Computed values

compound & space group & method & result & measured \\
\hline
scandium tantalate & Pnc2 & r2SCAN meta-GGA & calculated smallest valence-to-conduction band separation at the same k-point 4.15 eV & - \\
MoLiO2 & Fd-3m & r2SCAN+U & calculated smallest valence-to-conduction band separation at the same k-point 3.20 eV & - \\
LaSbOSe2 & P21/m & HSE06 hybrid DFT & calculated smallest valence-to-conduction band separation at the same k-point 0.28 eV; ρ_calc 5.78 g/cm³ & LaSbOSe2 (P4/nmm): band gap 1.0 eV (powder, diffuse reflectance) \\
TlLiSe2 & P-3m1 & HSE06 hybrid DFT & calculated smallest valence-to-conduction band separation at the same k-point 1.17 eV & - \\
Te6BrCl2 & Cm & HSE06+D3 & calculated smallest valence-to-conduction band separation at the same k-point 1.09 eV; ρ_calc 5.59 g/cm³ & - \\
In2BaTe4 & Cccm & HSEsol & calculated smallest valence-to-conduction band separation at the same k-point 1.83 eV; calculated E_g (with SOC) 1.39 eV; ρ_calc 5.65 g/cm³; decomposition energy ΔE_d (compound minus competing phases) -62 meV/atom & - \\
Hf2OSe3 & P21/m & HSE06 hybrid DFT & calculated smallest valence-to-conduction band separation at the same k-point 1.32 eV & - \\
2H-WTe2 & P63/mmc & HSE06 hybrid DFT & calculated smallest valence-to-conduction band separation at the same k-point 1.48 eV & - \\
Gd2RbF7 & P-421m & GGA-PBE & calculated smallest valence-to-conduction band separation at the same k-point 4.42 eV & - \\
RhLi6Br8 & I4/mmm & r2SCAN meta-GGA & calculated smallest valence-to-conduction band separation at the same k-point 0.76 eV & - \\
CrFeF6 & P21/c & r2SCAN+U & calculated smallest valence-to-conduction band separation at the same k-point 2.64 eV & - \\
As4Se2S3 & P21/m & r2SCAN+rVV10 & calculated smallest valence-to-conduction band separation at the same k-point 1.99 eV & - \\
Sr2BN2Cl & R-3m & HSE06 hybrid DFT & calculated smallest valence-to-conduction band separation at the same k-point 4.12 eV & - \\
silver perrhenate & I41/amd & HSE06 hybrid DFT & calculated smallest valence-to-conduction band separation at the same k-point 4.38 eV & - \\
HfLuO3F & P21 & HSE06 hybrid DFT & calculated smallest valence-to-conduction band separation at the same k-point 5.92 eV; ρ_calc 9.47 g/cm³; decomposition energy ΔE_d (compound minus competing phases) 51 meV/atom & - \\
PHSF2 & P21/c & r2SCAN+D4 & calculated smallest valence-to-conduction band separation at the same k-point 4.94 eV & - \\
NbTeIBr2 & P2/c & HSE06 hybrid DFT & calculated smallest valence-to-conduction band separation at the same k-point 1.38 eV; calculated E_g (with SOC) 1.32 eV & - \\
barium fluoride & P21/m & HSE06 hybrid DFT & calculated smallest valence-to-conduction band separation at the same k-point 7.91 eV; ρ_calc 5.04 g/cm³; decomposition energy ΔE_d (compound minus competing phases) 60 meV/atom & BaF2 (fluorite, Fm-3m): smallest direct gap 11.0 eV (single crystal, Γ15-Γ1 interband transition, above exciton peak, reflection spectra), density 4.83 g/cm³ \\
TcLa2O5 & C2/c & r2SCAN meta-GGA & calculated smallest valence-to-conduction band separation at the same k-point 1.76 eV & - \\
hexagonal antiperovskite Ba3SbN & - & HSE06 hybrid DFT & calculated smallest valence-to-conduction band separation at the same k-point 1.43 eV & - \\
Ag2BaSiSe4 & I222 & HSE06 hybrid DFT & calculated smallest valence-to-conduction band separation at the same k-point 1.44 eV & - \\
MoWO6 & R3m & HSE06 hybrid DFT & calculated smallest valence-to-conduction band separation at the same k-point 3.48 eV; ρ_calc 5.58 g/cm³ & - \\
vacancy-ordered double perovskite cesium hexachlorostannate(IV) & - & HSE06 hybrid DFT & calculated smallest valence-to-conduction band separation at the same k-point 4.04 eV & optical gap 4.39 eV (powder, UV-vis absorption edge) \\
Sb4SeS5 & P1 & HSE06 hybrid DFT & calculated smallest valence-to-conduction band separation at the same k-point 2.08 eV & - \\
Hf2SrBaO6 & Imm2 & HSE06 hybrid DFT & calculated smallest valence-to-conduction band separation at the same k-point 5.56 eV & - \\
NaAcS2 & P63/mmc & HSEsol & calculated smallest valence-to-conduction band separation at the same k-point 3.40 eV; ρ_calc 4.74 g/cm³; decomposition energy ΔE_d (compound minus competing phases) 40 meV/atom & - \\
zinc oxalate & C2/m & HSE06 hybrid DFT & calculated smallest valence-to-conduction band separation at the same k-point 4.09 eV & - \\
LiMgBN2 & I-4m2 & HSE06 hybrid DFT & calculated smallest valence-to-conduction band separation at the same k-point 4.70 eV & - \\
germanium oxide & P-6m2 & HSE06 hybrid DFT & calculated smallest valence-to-conduction band separation at the same k-point 2.48 eV; ρ_calc 5.31 g/cm³; decomposition energy ΔE_d (compound minus competing phases) 482 meV/atom & GeO2 (amorphous, vitreous): density 3.637 g/cm³ (298 K); GeO2 (rutile, P42/mnm): band gap 4.6 eV (single crystal, spectroscopic ellipsometry) \\
ScNiRb2F6 & I4/mmm & r2SCAN+U & calculated smallest valence-to-conduction band separation at the same k-point 2.20 eV & - \\
AgCsS & Cmcm & GGA-PBE & calculated smallest valence-to-conduction band separation at the same k-point 1.92 eV & - \\
thallium tetrachlorogallate & I41/a & HSE06 hybrid DFT & calculated smallest valence-to-conduction band separation at the same k-point 5.11 eV & - \\